Calculated properties

LaHBrF (R3̄m, rhombohedral) by HSE06 -> net spin moment 0.0 μB/atom
GaY₃O₆ (Cmc2₁, orthorhombic) by DD-RSH-CAM -> bandgap calculated with the DD-RSH-CAM functional 6.85 eV; vs experiment: band gap = 5.49 eV (powder, UV-visible absorption)
HgAu2GeTe3S (Cm), (11-1) surface by r2SCAN+rVV10 (remark: perhaps lowered by a distortion) -> γ_surf 0.3 J/m2
Ti₆N (P3̄1m, trigonal), Cᵢ by r2SCAN -> interstitial carbon binding energy 1.84 eV, change in cell volume induced by one extra carbon atom 6.0 Å³, ΔM_tot of the cell on adding one C atom 0.00 μ_B
AlZn₂CuSe₄(102) slab (I4̄, tetragonal) by r2SCAN+rVV10 -> γ_surf 0.6 J/m2
HgZrAs₂O₈ (C2/m, monoclinic) by r2SCAN+rVV10 -> net spin moment 0.0 μB/atom
MgCu₆O₈ (Fm3̄m, cubic) by r2SCAN -> calculated density 4.86 g cm⁻³, energy relative to competing phases 16 meV per atom, cohesive energy of the solid 4.19 eV/atom, Fermi-level density of states 0.17 per eV per atom
InTi₃B (Pm3̄m, cubic) by r2SCAN -> mean atomic volume 16 Å3/atom
Al₈Pd₄Y (I4/mmm, tetragonal) by r2SCAN+rVV10 -> calculated density 5.86 g cm⁻³, energy relative to competing phases 36 meV per atom, cohesive energy of the solid 4.75 eV/atom, Fermi-level density of states 0.24 per eV per atom
CuAgI₂ (I4̄2d, tetragonal) by HSE06 -> theoretical smallest valence-to-conduction band separation at the same k-point 2.41 eV
InPt₂Dy (P6₃/mmc, hexagonal) by PBEsol -> elastic shear modulus 42 GPa, Young's modulus of elasticity 115 GPa
Cs₂PtBr₆O₁₈ (R3̄, rhombohedral) by r2SCAN -> mean atomic volume 17 Å3/atom
Cu₂₀O₄₀As₇S (P1, triclinic) by r2SCAN+U -> bulk modulus 88 GPa
BeHgS₂ (I4̄2d, tetragonal) by r2SCAN -> calculated density 5.92 g cm⁻³, energy relative to competing phases 45 meV per atom, cohesive energy of the solid 3.23 eV/atom
InBiO₂ (P6₃/mmc, hexagonal) by r2SCAN -> formation energy from the elements -1.4 eV/atom
Ti15MoS32 (R-3m) by r2SCANh -> calculated density 3.23 g cm⁻³, energy relative to competing phases 45 meV per atom
Hf3GaC (Cmcm) by r2SCAN -> formation energy from the elements -0.8 eV/atom
SnHPO4 (P21/c), (11-1) surface by r2SCAN+rVV10 -> γ_surf 0.4 J/m2
Al₃Fe(110) slab (P4₂/mnm, tetragonal), nonmagnetic calculation by r2SCAN -> γ_surf 2.0 J/m2
Al₂Ni₅Fe (Pbam, orthorhombic) by r2SCAN -> calculated density 7.48 g cm⁻³, energy relative to competing phases 16 meV per atom, cohesive energy of the solid 4.77 eV/atom, Fermi-level density of states 0.45 per eV per atom
CrHf₂₄Si₁₅ (Imm2, orthorhombic) by r2SCAN -> largest atomic magnetic moment 2.72 μ_B, magnetization 0.04 T, magnitude of the spin polarisation P at the Fermi energy 2 %, energy change from FM to the most stable non-FM ordering 8 meV per magnetic atom
SnIn₆Pt₂Pr(001) slab (I4/mmm, tetragonal) by RPBE -> γ_surf 0.6 J/m2
Ti₁₅Bi₁₆SiO₅₆ (P1̄, triclinic) by HSE06 -> theoretical band gap 3.8 eV
Nb₈YGd₇O₃₂ (C2, monoclinic) by r2SCAN -> calculated density 6.69 g cm⁻³, energy relative to competing phases 0 meV per atom, cohesive energy of the solid 7.06 eV/atom